Simulation summary

Q: What does r2SCAN+rVV10 give for BaBiSe$_2$F (No. 129) (remark: has imaginary modes; without LO-TO splitting)?
A: The highest-frequency Γ mode without LO–TO splitting is 303 cm-1.

Task: estimate the r2SCAN+rVV10 result for Cd(H2PO3)2·H2O (P-1) (remark: without LO-TO splitting).
Answer: highest-frequency Γ mode without LO–TO splitting 3609 cm-1

Q: What does r2SCAN+rVV10 give for Ba2PtSe (R-3m) (remark: without LO-TO splitting)?
A: The highest-frequency Γ mode without LO–TO splitting is 126 cm-1.

Task: estimate the r2SCAN+U result for SrMg$_2$VF$_8$ (No. 65) (remark: without LO-TO splitting).
Answer: highest-frequency Γ mode without LO–TO splitting 509 cm-1

Task: estimate the r2SCAN result for SnMnAgS₄ (Imma, #74) (remark: without LO-TO splitting).
Answer: highest-frequency Γ mode without LO–TO splitting 361 cm-1

Task: estimate the r2SCAN result for Bi$_2$O(PO$_4$) (No. 15) (remark: without LO-TO splitting).
Answer: highest-frequency Γ mode without LO–TO splitting 1093 cm-1

Q: What does r2SCAN give for NaGaSi$_2$O$_6$ clinopyroxene (remark: without LO-TO splitting)?
A: The highest-frequency Γ mode without LO–TO splitting is 1062 cm-1.

Q: What does r2SCAN+rVV10 give for Ba3SiO (Imma) (remark: has imaginary modes; without LO-TO splitting)?
A: The highest-frequency Γ mode without LO–TO splitting is 318 cm-1.

Q: What does r2SCAN+rVV10 give for BaTaNbS$_6$ (No. 143) (remark: without LO-TO splitting)?
A: The highest-frequency Γ mode without LO–TO splitting is 406 cm-1.

Task: estimate the r2SCAN result for SrMgO$_2$ (No. 62) (remark: without LO-TO splitting).
Answer: highest-frequency Γ mode without LO–TO splitting 673 cm-1

Task: estimate the r2SCAN+rVV10 result for Cs2SiS3 (C2/m) (remark: without LO-TO splitting).
Answer: highest-frequency Γ mode without LO–TO splitting 587 cm-1

Task: estimate the r2SCAN result for BiRhO$_3$ (No. 161) (remark: without LO-TO splitting).
Answer: highest-frequency Γ mode without LO–TO splitting 581 cm-1

Q: What does r2SCAN+rVV10 give for InP (No. 136) (remark: without LO-TO splitting)?
A: The highest-frequency Γ mode without LO–TO splitting is 352 cm-1.
Measurements on InP (zinc blende (B3), F-43m) find a highest zone-centre phonon of 306.9 cm⁻¹ (confocal micro-Raman).

Task: estimate the r2SCAN result for MgGe$_2$Se$_3$ (No. 71) (remark: has imaginary modes; without LO-TO splitting).
Answer: highest-frequency Γ mode without LO–TO splitting 216 cm-1

Task: estimate the r2SCAN result for Hg(OH)F (No. 19) (remark: without LO-TO splitting).
Answer: highest-frequency Γ mode without LO–TO splitting 2816 cm-1

Q: What does r2SCAN give for CsBrF$_4$ (No. 71) (remark: without LO-TO splitting)?
A: The highest-frequency Γ mode without LO–TO splitting is 513 cm-1.

Q: What does r2SCAN give for Tb$_3$FeGaS$_7$ (No. 173) (remark: without LO-TO splitting)?
A: The highest-frequency Γ mode without LO–TO splitting is 389 cm-1.

Task: estimate the r2SCAN result for Cu$_2$MgIn$_2$S$_5$ (No. 8) (remark: without LO-TO splitting).
Answer: highest-frequency Γ mode without LO–TO splitting 382 cm-1

Task: estimate the r2SCAN result for Mg$_2$MoO$_4$(SeO$_3$) (No. 4) (remark: without LO-TO splitting).
Answer: highest-frequency Γ mode without LO–TO splitting 963 cm-1

Task: estimate the r2SCAN+rVV10 result for Cs2MnSe2 (Ibam) (remark: without LO-TO splitting).
Answer: highest-frequency Γ mode without LO–TO splitting 226 cm-1

Q: What does r2SCAN give for Ca$_2$ScInO$_5$ (No. 36) (remark: has imaginary modes; without LO-TO splitting)?
A: The highest-frequency Γ mode without LO–TO splitting is 668 cm-1.

Q: What does r2SCAN+rVV10 give for HgSbAs (No. 160) (remark: has imaginary modes; without LO-TO splitting)?
A: The highest-frequency Γ mode without LO–TO splitting is 232 cm-1.

Q: What does r2SCAN give for Ba$_3$YB$_9$O$_{18}$ (No. 176) (remark: has imaginary modes; without LO-TO splitting)?
A: The highest-frequency Γ mode without LO–TO splitting is 1545 cm-1.

Q: What does r2SCAN+rVV10 give for Sr2BiInS5 (Cmc21) (remark: without LO-TO splitting)?
A: The highest-frequency Γ mode without LO–TO splitting is 363 cm-1.